Computed values

PET-OMat-S (machine-learned potential) run on ordered Ga0.4Sc0.4Al0.2N in R3m, #160, pressurized to 6 GPa finished: volume per atom = 9.9 Å3/atom
HSE06 run on SrPbHgO2ICl in Cm, #8 finished: volume per atom = 25.3 Å3/atom
r2SCAN run on Ca2AlTaO6 in Fm-3m, #225 finished: volume per atom = 11.3 Å3/atom
r2SCAN+SOC run on Mg4PdAg in P4/mmm, #123 finished: volume per atom = 18.5 Å3/atom
r2SCAN run on chalcopyrite MgGeSb2 finished: volume per atom = 31.4 Å3/atom
HSE12s run on Nb4RuAlC2 in P-6m2, #187 finished: volume per atom = 13.9 Å3/atom
optB88-vdW run on Ru2IrAg in Pmmm, #47 finished: volume per atom = 15.0 Å3/atom
LAK run on L12 Fe3Ga, (001) biaxial strain, ε = +2% finished: volume per atom = 13.0 Å3/atom [expt.: unstrained Fe3Ga (Pm-3m): volume = 12.45 Å³/atom (diffraction)]
MACE-MPA-0 (machine-learned potential) run on YHf2TaO8 in I-4m2, #119 finished: volume per atom = 13.9 Å3/atom
PBEsol run on VTaGe4 in P-1, #2 finished: volume per atom = 15.1 Å3/atom
PET-OMat-S (machine-learned potential) run on SrPdMnSi2 in F222 finished: volume per atom = 17.7 Å3/atom
PBEsol run on IrNiSi in P42/mmc, #131 finished: volume per atom = 13.4 Å3/atom